{"formula": "trigonal VAl₅Lu₃O₁₄", "sg": "P321", "xc": "PBE+U", "energy of formation [eV per atom]": -3.50}
{"formula": "cubic VCr₄CuS₈", "sg": "F4̄3m", "xc": "SevenNet-l3i5 (machine-learned potential)", "remark": "not the ground state", "energy of formation [eV per atom]": -0.70}
{"formula": "δ′-niobium mononitride", "sg": "P6₃/mmc", "case": "started as P63/mmc", "measured": "NbN (ε, hexagonal, P63/mmc): formation enthalpy = -234 kJ/mol", "xc": "DFT (PBE)", "energy of formation [eV per atom]": -1.14}
{"formula": "cubic TiSi₃Ge₄", "sg": "P4̄3m", "xc": "DFT (PBE)", "energy of formation [eV per atom]": 0.23}
{"formula": "hexagonal Nb₂Ti₇", "sg": "P6̄m2", "xc": "r2SCAN meta-GGA", "remark": "doubtful: it includes the strain energy of another functional's geometry", "energy of formation [eV per atom]": 0.03}
{"formula": "trigonal V₂ZrSSe₅", "sg": "P3m1", "xc": "r²SCAN+rVV10", "remark": "doubtful: it includes the strain energy of another functional's geometry", "energy of formation [eV per atom]": -1.08}
{"formula": "trigonal Sn₆CO", "sg": "P312", "xc": "DFT (PBE)", "energy of formation [eV per atom]": 0.28}
{"formula": "cubic InCuNiCo", "sg": "F4̄3m", "xc": "MACE-MPA-0 (machine-learned potential)", "energy of formation [eV per atom]": 0.16}
{"formula": "monoclinic FeNa₄O₃", "sg": "Cc", "measured": "formation enthalpy = -1206 kJ/mol (298 K, acid solution calorimetry)", "xc": "PBE+U", "energy of formation [eV per atom]": -1.55}
{"formula": "cubic barium fluoride", "sg": "Fm3̄m", "measured": "formation enthalpy = -287 kcal/mol (fluorite type, 298 K)", "xc": "SevenNet-0 (machine-learned potential)", "energy of formation [eV per atom]": -3.88}
{"formula": "tetragonal VBiPb₂O₆", "sg": "P4/mmm", "xc": "DFT (PBE)", "remark": "not the ground state; doubtful: it includes the strain energy of another functional's geometry", "energy of formation [eV per atom]": -1.29}
{"formula": "tetragonal Cu₂CaO₂", "sg": "I4₁/amd", "xc": "MACE-MPA-0 (machine-learned potential)", "energy of formation [eV per atom]": -1.51}
{"formula": "cubic InPdLi₂", "sg": "F4̄3m", "xc": "MACE-MPA-0 (machine-learned potential)", "energy of formation [eV per atom]": -0.49}
{"formula": "Ag3Cu2NiSn2", "sg": "Amm2", "xc": "DFT (PBEsol)", "energy of formation [eV per atom]": 0.02}
{"formula": "InB5N3P3", "sg": "Amm2", "xc": "PBE+D3(BJ)", "energy of formation [eV per atom]": 0.16}
{"formula": "orthorhombic CrCd₂O₄", "sg": "Fmmm", "xc": "r2SCAN meta-GGA", "remark": "not the ground state; doubtful: it includes the strain energy of another functional's geometry", "energy of formation [eV per atom]": -1.46}